First-principles data

| Formula | Symmetry | Case | Theory | Remark | Result | expt. |
|---|---|---|---|---|---|---|
| triclinic V2MoTe6 | P-1 | - | r2SCAN | doubtful: it includes the strain energy of another functional's geometry | formation energy from the elements -0.34 eV atom⁻¹ | - |
| hexagonal TaNb2MoS8 | P-6m2 | +3% uniaxial strain along [1-100] | vdW-DF-cx | - | electronic density of states near the Fermi level (within about 0.4 eV) 0.538 states/eV per atom | - |
| orthorhombic Li8SnPbO8 | Amm2 | - | HSE06 | - | electron effective mass 0.58 m_e | - |
| tetragonal Cs2CuAuCl2Br4 | I4/mmm | -2% uniaxial strain along [100] | TASK | doubtful | hole effective mass m_h* harmonically averaged over directions 0.398 m_e | - |
| orthorhombic BaGa2B2O7 | Cmcm | -1.5% biaxial strain in the (001) plane | MACE-MPA-0 (machine-learned potential) | - | cell volume per atom 12.7 Å3/atom | unstrained BaGa2B2O7 (Cmcm): volume 12.36 Å³/atom (diffraction) |
| monoclinic PtPdIr6Si4 | Pm | - | BEEF-vdW | doubtful: it includes the strain energy of another functional's geometry | formation energy from the elements -0.48 eV atom⁻¹ | - |
| TiMoReSe6 | P3m1 | - | LAK | doubtful | spin polarization around the Fermi energy 64.74 % | - |
| AlGaSSe2 | P1 | - | SG4 | - | theoretical E_gap 1.94 eV | - |
| LaFe2Ga | P63/mmc | - | MGGAC | - | electronic density of states near the Fermi level (within about 0.2 eV) 0.764 states/eV per atom; spin polarization around the Fermi energy -4.03 %; largest atomic spin magnetic moment 2.335 μ_B | - |
| tetragonal Mg2GeO4 | I-42d | - | SevenNet-l3i5 (machine-learned potential) | - | frequency of the lowest Γ-point optical mode (negative values denote imaginary frequencies) 109.0 cm-1 | - |
| AlGaB4 | Fmm2 | - | HSE06 | doubtful: it includes the strain energy of another functional's geometry | relative energy vs. Immm ordering -3.871 meV per atom | - |
| monoclinic C10H22Cl4Se2Sn | C2/c | - | HSE06+D3 | - | cell volume per atom 11.8 Å3/atom | volume 11.67 Å³/atom (120 K, diffraction) |
| rhombohedral Al4Zr2C5 | R-3m | - | r2SCAN | - | unit cell dimension a 3.341 Å; unit-cell parameter c 41.00 Å; theoretical density 4.405 g cm⁻³; mean distance to the closest neighbouring atom 2.090 Å; distance from aluminum to the closest atom in its first coordination shell 1.936 Å; distance from Al to its farthest first-shell neighbor 2.159 Å | - |
| trigonal Hf3SSe2Te3 | P3m1 | - | OFR2 | - | theoretical E_gap 0.00 eV | - |
| tetragonal Ti2CoPd | P4/mmm | - | PBEsol+SOC | - | electronic density of states near the Fermi level (within about 0.2 eV) 1.231 states/eV per atom | - |
| hexagonal Gd2O3 | P-3m1 | +1.5% biaxial strain in the (10-10) plane | HSE06 | doubtful: the k-points may have missed a band edge, or a crossing of bands | theoretical E_gap 5.52 eV | unstrained Gd2O3 (Ia-3): band gap 5.2 eV |
| BaPb5O6 | C2/m | - | MACE-MPA-0 (machine-learned potential) | - | formation energy from the elements -1.37 eV atom⁻¹ | - |
| orthorhombic MgZn3Se3Te | Imm2 | - | r2SCAN | - | theoretical E_gap 1.47 eV | - |
| hexagonal Lu | P63/mmc | +1.5% uniaxial strain along [11-20] | SevenNet-l3i5 (machine-learned potential) | - | frequency of the lowest Γ-point optical mode (negative values denote imaginary frequencies) 57.22 cm-1 | - |
| hexagonal V2TiSe4Te2 | P-6m2 | - | mBEEF | - | net magnetization 0.34 μB/atom | - |
| monoclinic SnGe3Se3Te | Pm | +3.38% shear strain between [010] and [100] | r2SCAN+rVV10 | - | electron effective mass 0.24 m_e | - |
| Rh6FeCuGa8 | I4/mmm | - | MACE-MPA-0 (machine-learned potential) | - | elastic stiffness coefficient c44 65.10 GPa; VRH Poisson's ratio 0.352; v_L (polycrystal) 4.857 km s⁻¹; transverse sound velocity v_t of the polycrystalline aggregate 2.321 km s⁻¹; Debye temperature derived from elastic moduli 324.4 K | - |
| rhombohedral MgSnBr6 | R-3 | - | SevenNet-0 (machine-learned potential) | - | elastic stiffness coefficient c44 12.68 GPa; VRH Poisson's ratio 0.247; v_L (polycrystal) 2.869 km s⁻¹; transverse sound velocity v_t of the polycrystalline aggregate 1.661 km s⁻¹; Debye temperature derived from elastic moduli 175.1 K | - |
| orthorhombic Hf3NiC | Cmcm | - | PBEsol | - | cell volume per atom 15.7 Å3/atom | - |
| hexagonal Ru2MoCrN4 | P-6m2 | - | HSE06 | - | theoretical E_gap 0.00 eV | - |
| Nb11V | Cmmm | - | HSE06 | - | electronic density of states near the Fermi level (within about 0.4 eV) 1.186 states/eV per atom | - |
| rhombohedral Ag5NiSn2 | R3m | on the lattice of Cu5NiSn2 | PBEsol+DMFT | - | highest long-lived on-site d-electron moment in the paramagnetic (PM) phase 0.018 μ_B; largest instantaneous d-shell magnetic moment 0.854 μ_B; quasiparticle mass renormalization 1.054 | - |
| cubic HfSiO4 | F-43m | -2.4% uniaxial strain along [110] | DD-RSH-CAM | - | theoretical E_gap 9.46 eV | unstrained HfSiO4 (amorphous): band gap 6.0 eV |
| hexagonal YPt2Al | P63/mmc | - | HSE06 | - | incompressibility 136 GPa | - |
| cubic Co7In | Fm-3m | - | PBEsol | - | spin polarization around the Fermi energy -74.91 %; isotropic shear modulus μ (Hill approximation) 75.53 GPa; aggregate Young's modulus Y (VRH) 200.4 GPa; elastic stiffness coefficient c11 247.4 GPa; elastic stiffness coefficient c12 165.8 GPa; elastic stiffness coefficient c44 114.0 GPa | - |
| Cd3MgS2Te2 | Pmm2 | - | DD-RSH-CAM | - | theoretical direct gap E_g,dir 1.876 eV | - |
| tetragonal Hf2Pt2Co2ZnGa | P-4m2 | at 3 GPa | MACE-MPA-0 (machine-learned potential) | - | cell volume per atom 14.9 Å3/atom | - |